Simulation summary

According to vdW-DF3-opt2, trigonal CuGaSTe (space group P-3m1, no. 164) has a mean density of states in a window of roughly ±0.2 eV centred on E_F of 0.658 states/eV per atom.

At the hybrid DFT (HSE06) level, AgIn (space group I41/amd) shows a mean density of states in a window of roughly ±0.2 eV centred on E_F of 0.338 states/eV per atom and a mean Fermi speed of 10.88 10⁵ m/s.

According to PET-OMAD-S (machine-learned potential), orthorhombic intermetallic TiPd2 (space group Immm, no. 71) (remark: doubtful: it relaxed to a cell whose proportions differ from the given one's by over 8%) has an average volume per atom of 14.7 Å³/atom.

At the r²SCAN+D4 level, rhombohedral In2B3P4As (space group R3m, no. 160) shows a mean density of states in a window of roughly ±0.2 eV centred on E_F of 0.179 states/eV per atom.

At the HSE03+SOC level, La2BCl (space group R-3m) shows an average volume per atom of 26.0 Å³/atom.

According to DFT (PBEsol), rhombohedral gold scandium sulfide (AuScS2) (space group R-3m, no. 166) has a frequency of the lowest Γ-point optical mode (negative values denote imaginary frequencies) of 72.93 cm^-1, a mean clamped-ion dielectric constant of 8.474 and an isotropically averaged refractive index n(λ → ∞) of 2.911.

At the hybrid DFT (HSE06) level, trigonal intermetallic PdAuNiSn2 (space group P3m1, no. 156) shows a frequency of the lowest Γ-point optical mode (negative values denote imaginary frequencies) of 60.94 cm^-1.

At the PBEsol+SOC level, monoclinic Li2CrOF5 (space group Cm, no. 8) shows a highest spin moment of any atom of 1.037 μB and a magnitude of the largest atomic orbital magnetic moment of 0.015 μB.

According to DFT (PBEsol), orthorhombic intermetallic TiIr (space group Cmcm, no. 63) has a formation energy from the elements of -0.86 eV/atom.

At the DD-r²SCANH level, monoclinic SrCd2PbTeSe3 (space group Pm, no. 6) shows a calculated energy gap of 2.16 eV.

At the DFT (LDA) level, triclinic In2IClBr4 (space group P1, no. 1) shows a hole eff. mass (directional harmonic avg.) of 1.129 m_0 and a highest zone-center phonon frequency of the computed cell of 247.5 cm^-1.

At the SevenNet-l3i5 (machine-learned potential) level, monoclinic Na2CdSiSeTe3 (space group Cm, no. 8) (remark: without LO-TO splitting) shows a highest-frequency Γ mode without LO–TO splitting of 369 cm^-1.

According to DFT (r2SCAN), orthorhombic lutetium tantalum nitride (Lu3TaN4) (space group Cmmm, no. 65) has a formation energy from the elements of -1.85 eV/atom.

At the DFT (r2SCAN) level, rhombohedral intermetallic CaPtAl2 (space group R3m, no. 160) (on the lattice of BaPtAl2) shows a product of resistivity and electron mean free path in the ab plane of 14.76 10⁻¹⁶ Ω m² and a bulk resistivity × MFP, c direction of 14.31 10⁻¹⁶ Ω m².

At the DFT (PBEsol) level, trigonal niobium gallium fluoride (NbGaF6) (space group P312, no. 149) (-0.8% biaxial strain in the (0001) plane) (remark: doubtful) shows an average volume per atom of 18.5 Å³/atom.

At the DFT (PBEsol) level, orthorhombic Sc4CS2 (space group Cmmm, no. 65) (on the lattice of Y4CS2) shows a mean density of states in a window of roughly ±0.2 eV centred on E_F of 0.770 states/eV per atom.

According to DFT (r2SCAN), tetragonal intermetallic VRuCo2 (space group P4/mmm, no. 123) has an average volume per atom of 11.5 Å³/atom.

According to DFT (r2SCAN), orthorhombic potassium sodium gold telluride (KNaAu2Te2) (space group Amm2, no. 38) (on the lattice of KNaAu2Se2) has an average nearest-neighbor distance of 2.794 Å and an average of the 2 shortest interatomic distances from the Te site of 2.598 Å.

According to rev-vdW-DF2, trigonal cadmium bromide (space group P3m1, no. 156) has a calculated lowest direct bandgap of 2.734 eV. Experimentally, CdBr2 (R-3m) has a band gap of 4.5 eV.

According to PET-OMat-S (machine-learned potential), orthorhombic intermetallic Nb5Pt (space group Cmmm, no. 65) has a bulk modulus of 188 GPa.

At the PET-MAD-S 1.6 (machine-learned potential) level, orthorhombic intermetallic La6Al3ZnCd2 (space group Cmmm, no. 65) shows a highest zone-center phonon frequency of the computed cell of 204.1 cm^-1 and a mixing energy relative to La2AlCd and La2AlZn in the P4/mmm structure of 6.496 meV per atom.

At the DFT (PBEsol) level, monoclinic Ba2CN2I2 (space group C2/m, no. 12) shows a formation energy from the elements of -1.36 eV/atom.

At the optB86b-vdW level, orthorhombic Sc2Ti2SiGe (space group Imma, no. 74) shows a mean density of states in a window of roughly ±0.4 eV centred on E_F of 0.909 states/eV per atom and a mixing energy relative to ScTiSi and ScTiGe in the P4/nmm structure of 0.547 meV per atom.

At the MACE-MPA-0 (machine-learned potential) level, Ta2VMo (space group Fm-3m) shows a bulk modulus of 221 GPa.

At the rVV10 level, SnSe (space group Fmm2) (at 4 GPa) shows a frequency of the lowest Γ-point optical mode (negative values denote imaginary frequencies) of 39.83 cm^-1.

According to DFT (PBEsol), Na2MgGeTe4 (space group I-4) has an effective mass of electrons of 0.60 m_0.

According to DFT (LDA), hexagonal sodium beryllium arsenide (NaBeAs) (space group P-6m2, no. 187) has a hole eff. mass (directional harmonic avg.) of 0.493 m_0, a Voigt–Reuss–Hill shear modulus of 31.01 GPa, a Hill-averaged Young's modulus of 77.27 GPa, a c11 of 169.8 GPa and a c12 of 41.25 GPa.

At the DFT (PBEsol) level, orthorhombic Ba2SeS2 (space group Cmc2_1, no. 36) shows a Voigt–Reuss–Hill shear modulus of 17.50 GPa, a Hill-averaged Young's modulus of 45.99 GPa, a highest zone-center phonon frequency of the computed cell of 291.5 cm^-1, a mixing energy relative to Ba2Se3 and Ba2S3 in the Cmc21 structure of -1.216 meV per atom, a Poisson's ratio (Voigt–Reuss–Hill average) of 0.314 and a polycrystalline longitudinal elastic wave velocity v_l of 3.668 km s⁻¹.

According to DFT (r2SCAN), monoclinic titanium molybdenum germanide (Ti3MoGe2) (space group P2/m, no. 10) has a mean density of states in a window of roughly ±0.4 eV centred on E_F of 0.665 states/eV per atom.

According to evGW@r²SCAN, orthorhombic cesium tin hydride (CsSnH) (space group Ama2, no. 40) (+1.5% shear strain between [010] and [100]) has a calculated lowest direct bandgap of 1.815 eV.

At the rVV10 level, trigonal ZrW3S7Se (space group P3m1, no. 156) (remark: without LO-TO splitting) shows a highest-frequency Γ mode without LO–TO splitting of 379 cm^-1.

According to DFT (PBEsol), alpha-vanadium pentoxide (+1.5% uniaxial strain along [010]) has an average volume per atom of 12.6 Å³/atom. Experiment gives unstrained V2O5 (Pmmn) a volume of 12.91 Å³/atom (diffraction).